We ran MS2 on ordered Ga₀.₅Al₀.₅P₀.₂₅As₀.₇₅ (space group Fmm2) and found that its formation energy is -0.50 eV atom⁻¹.

We ran r2SCAN on ZrIrCoAl (space group F-43m) and found that its formation energy is -0.82 eV atom⁻¹.

We ran vdW-DF on LiSi (space group P3m1) and found that its formation energy is -0.07 eV atom⁻¹. Experiment gives LiSi (I41/a) a formation enthalpy of -36.61 kJ/mol (powder, 298 K).

When ordered YTaGe₀.₅Si₀.₅ (space group P4mm) is calculated with PBEsol, the formation energy is -0.65 eV atom⁻¹.